{"formula": "tetragonal ordered In0.5Al0.5Te", "sg": "I-42d, No. 122", "xc": "HSE", "mean atomic volume [Å3/atom]": 34.2}
{"formula": "antiperovskite Sc3InN", "sg": "Pm-3m, No. 221", "observed": "volume 17.60 Å³/atom (diffraction)", "xc": "LDA", "mean atomic volume [Å3/atom]": 16.8}
{"formula": "tetragonal NaMg2AlSe4", "sg": "I-42m, No. 121", "xc": "SG4", "mean atomic volume [Å3/atom]": 25.9}
{"formula": "Li2KAsI6", "sg": "R-3", "xc": "GGA-PBEsol", "mean atomic volume [Å3/atom]": 37.4}